Computed values

| Formula | Symmetry | Case | Theory | Remark | Result | lab value |
|---|---|---|---|---|---|---|
| MgLa₂O₄ | I4/mmm | +2.4% uniaxial strain along [110] | PBE | - | a 3.964 Å; unit-cell parameter c 12.50 Å; crystallographic density Dx 6.196 g/cm³; mean distance to the closest neighbouring atom 2.146 Å; shortest La–X distance (X in the first shell) 2.304 Å; longest La bond length in the first coordination shell 2.890 Å | - |
| ZnSnN₂ | R3m | at 3 GPa | PBEsol | - | a 3.356 Å; unit-cell parameter c 16.22 Å; crystallographic density Dx 6.679 g/cm³; mean distance to the closest neighbouring atom 2.022 Å | - |
| CoAl | P-6m2 | - | PBEsol | - | a 2.704 Å; unit-cell parameter c 3.755 Å; crystallographic density Dx 5.999 g/cm³; mean distance to the closest neighbouring atom 2.442 Å | CoAl (Pm-3m): density 6.1 g/cm³ |
| Tb₄Co₃Ga₁₆ | P4/mmm | - | PBE | - | a 6.038 Å; unit-cell parameter c 11.14 Å | - |
| gamma′-NbCo₃ | - | - | PBEsol | - | a 3.584 Å; crystallographic density Dx 9.729 g/cm³; mean distance to the closest neighbouring atom 2.534 Å | - |
| Sn₂Si₃C₄Ge | Cm | +3% biaxial strain in the (001) plane | r²SCAN | - | a 6.104 Å; unit cell dimension b 3.529 Å; unit-cell parameter c 14.29 Å; crystallographic density Dx 4.820 g/cm³; mean distance to the closest neighbouring atom 2.040 Å; strain along the (001) plane normal -1.011 % | - |
| W2Mo2S3Se5 | P3m1 | at 2 GPa | PBE+D3(BJ) | - | a 3.209 Å; unit-cell parameter c 24.49 Å; crystallographic density Dx 7.990 g/cm³; mean distance to the closest neighbouring atom 2.461 Å; shortest W–X distance (X in the first shell) 2.408 Å; longest W bond length in the first coordination shell 2.527 Å | - |
| NbWMo₂S₈ | Pmm2 | - | PBE+D3(BJ) | - | a 3.189 Å; unit cell dimension b 11.95 Å; unit-cell parameter c 5.530 Å; crystallographic density Dx 5.715 g/cm³; mean distance to the closest neighbouring atom 2.409 Å; shortest Nb–X distance (X in the first shell) 2.436 Å | - |
| SiO2 | P212121 | -0.75% biaxial strain in the (100) plane | PBE | - | a 7.080 Å; unit cell dimension b 7.133 Å; unit-cell parameter c 7.134 Å; crystallographic density Dx 2.215 g/cm³; mean distance to the closest neighbouring atom 1.626 Å; shortest O–X distance (X in the first shell) 1.626 Å | SiO2 (P212121): a = 7.09, b = 7.22, c = 7.3 Å (diffraction, on the paper's own axes); unstrained SiO2 (β-tridymite, P212121): density 2.239 g/cm³ (428 K) |
| GeSnS₂Se₂ | - | nanosheet, -1.2% uniaxial strain along a shortest lattice vector | r²SCAN | - | a 3.596 Å; unit cell dimension b 6.319 Å; mean distance to the closest neighbouring atom 2.504 Å; out-of-plane distance between the outermost atoms 3.113 Å; shortest S–X distance (X in the first shell) 2.427 Å; longest S bond length in the first coordination shell 2.564 Å | - |
| InGaO₃ II | - | -1.5% uniaxial strain along [0001] | PBEsol | - | a 3.345 Å; unit-cell parameter c 11.88 Å; crystallographic density Dx 6.707 g/cm³; mean distance to the closest neighbouring atom 1.987 Å; shortest O–X distance (X in the first shell) 1.931 Å; longest O bond length in the first coordination shell 2.188 Å | unstrained InGaO3 (P63/mmc): a = 3.31, c = 12.039 Å (database record of J. Inorg. Nucl. Chem. 30) |
| CsTiBr₃ | P6₃/mmc | +3% uniaxial strain along [1-100] | PBE | - | a 8.144 Å; unit-cell parameter c 5.992 Å; crystallographic density Dx 4.137 g/cm³; mean distance to the closest neighbouring atom 2.914 Å; shortest Cs–X distance (X in the first shell) 3.836 Å; longest Cs bond length in the first coordination shell 4.095 Å | unstrained CsTiBr3 (P63/mmc): a = 7.656, c = 6.357 Å (diffraction) |
| PbSn₂SSe₂ | P-3m1 | -1.2% biaxial strain in the (11-20) plane | PBEsol | - | a 4.154 Å; unit-cell parameter c 10.13 Å; crystallographic density Dx 6.887 g/cm³; mean distance to the closest neighbouring atom 2.898 Å; shortest Pb–X distance (X in the first shell) 2.999 Å; longest Pb bond length in the first coordination shell 3.028 Å | - |
| InGa₂PAs₂ | Imm2 | - | PBE | - | a 4.114 Å; unit cell dimension b 12.29 Å; unit-cell parameter c 5.823 Å; crystallographic density Dx 4.906 g/cm³; mean distance to the closest neighbouring atom 2.452 Å | - |
| Al4SnO8 | C2/m | - | PBEsol | - | a 11.67 Å; unit cell dimension b 3.008 Å; unit-cell parameter c 9.379 Å; crystallographic density Dx 4.264 g/cm³; mean distance to the closest neighbouring atom 1.827 Å; β (conventional cell) 123.0 deg | - |
| NbTa₃P₄ | Pm | -2.4% uniaxial strain along [100] | PBE | - | a 5.900 Å; unit cell dimension b 3.360 Å; unit-cell parameter c 6.506 Å; crystallographic density Dx 9.780 g/cm³; mean distance to the closest neighbouring atom 2.492 Å; shortest Nb–X distance (X in the first shell) 2.493 Å | - |
| CdZnSSe | P3m1 | - | PBE | - | a 4.120 Å; unit-cell parameter c 6.759 Å; crystallographic density Dx 4.827 g/cm³; mean distance to the closest neighbouring atom 2.442 Å; shortest Cd–X distance (X in the first shell) 2.550 Å; longest Cd bond length in the first coordination shell 2.677 Å | - |
| Ge₂As₂Te₅ | P-3m1 | +2.4% biaxial strain in the (0001) plane | rev-vdW-DF2 | - | a 4.250 Å; unit-cell parameter c 16.24 Å; crystallographic density Dx 6.098 g/cm³; mean distance to the closest neighbouring atom 2.945 Å; shortest As–X distance (X in the first shell) 2.885 Å; longest As bond length in the first coordination shell 3.054 Å | unstrained Ge2As2Te5 (trigonal, P-3m1): a = 4.084, c = 17.01 Å, density 6.3 g/cm³ (X-ray density) |
| WAsI | P-6m2 | - | rev-vdW-DF2 | - | a 3.392 Å; unit-cell parameter c 12.96 Å; crystallographic density Dx 9.918 g/cm³; mean distance to the closest neighbouring atom 2.690 Å | - |
| dhcp Mg | - | started as P63/mmc | PBEsol | - | a 3.190 Å; unit-cell parameter c 10.25 Å; crystallographic density Dx 1.787 g/cm³; mean distance to the closest neighbouring atom 3.156 Å; d_min(Mg–any atom) 3.156 Å | Mg (hcp, P63/mmc): density 1.7 g/cm³ (298 K) |
| TaMoS₃Se | P3m1 | - | rev-vdW-DF2 | - | a 3.276 Å; unit-cell parameter c 12.44 Å; crystallographic density Dx 6.489 g/cm³; mean distance to the closest neighbouring atom 2.466 Å; shortest Ta–X distance (X in the first shell) 2.451 Å; longest Ta bond length in the first coordination shell 2.586 Å | - |
| SnSi₄C₅ | Imm2 | -4.5% biaxial strain in the (001) plane | PBE | - | a 3.041 Å; unit cell dimension b 15.28 Å; unit-cell parameter c 4.653 Å; crystallographic density Dx 4.473 g/cm³; mean distance to the closest neighbouring atom 1.878 Å; shortest Sn–X distance (X in the first shell) 2.093 Å | - |
| body-centered tetragonal ZnO | - | - | PBEsol | - | a 5.528 Å; unit-cell parameter c 3.249 Å; crystallographic density Dx 5.446 g/cm³; mean distance to the closest neighbouring atom 1.942 Å | ZnO (zincite, P63mc): density 5.61 g/cm³ |
| Li₂Ba₂Cd₃Sn₃ | Cm | -2.25% biaxial strain in the (100) plane | PBEsol | doubtful: the k-mesh, or the interpolation on it, may be too coarse | a 13.13 Å; unit cell dimension b 4.655 Å; unit-cell parameter c 9.253 Å; crystallographic density Dx 6.173 g/cm³; mean distance to the closest neighbouring atom 2.900 Å; shortest Sn–X distance (X in the first shell) 2.695 Å | - |